Crystal	Space group	Case	Method	Remark	Result	lab value
2H-SnS2	P-3m1	-1.5% biaxial strain in the (0001) plane, other dimensions held	DFT-LDA	-	calculated min. direct gap 1.662 eV	unstrained SnS2 (P-3m1): smallest direct gap 2.88 eV (optical measurement)
rocksalt NbC	-	+0.75% [001] uniaxial strain	MEAM (force field)	-	volume per atom 11.9 Å³ per atom	unstrained NbC (Fm-3m): volume 11.16 Å³/atom (diffraction)
GaBP2	P3m1	+2.4% biaxial strain in the (0001) plane	PET-OMat-S (machine-learned potential)	-	orientation-averaged phonon thermal conductivity at 300 K 29.68 W m⁻¹ K⁻¹; lattice contribution to the thermal conductivity normal to the c axis at 300 K 29.07 W m⁻¹ K⁻¹; lattice thermal conductivity parallel to c (300 K) 30.89 W m⁻¹ K⁻¹; lattice thermal conductivity (κ$_{xx}$ + κ$_{yy}$ + κ$_{zz}$)/3 at 300 K with one isotope per element 31.00 W m⁻¹ K⁻¹	-
cubic ScRu	Pm-3m, #221	at the lattice parameters of TiRu	AM05	-	elastic stiffness coefficient c$_{44}$ 77.49 GPa; isotropically averaged Drude plasma energy 8.188 eV; directionally averaged resistivity–mean free path product 5.966 10⁻¹⁶ Ω m²; VRH Poisson's ratio 0.344; v$_L$ (polycrystal) 6.535 km/s; aggregate shear-wave velocity V$_S$ 3.189 km/s	-
tetragonal YGaN$_2$	P-4m2, #115	-	DFT-LDA	-	conduction-band effective mass 0.23 m_0	-
cubic ReO3	Pm-3m	-3% biaxial strain in the (111) plane	DFT (r2SCAN)	doubtful	N(E) within ~0.2 eV of E$_F$ 0.206 states/eV per atom	-
ZnSe	-	-2% [111] uniaxial strain	DFT (PBE)	-	calculated min. direct gap 1.188 eV	unstrained ZnSe (cubic, F-43m): band gap 2.6 eV
tetragonal AlBP$_2$	P-4m2, #115	-	DFT-LDA	-	reciprocal of the direction-averaged inverse hole effective mass 0.316 m_0	-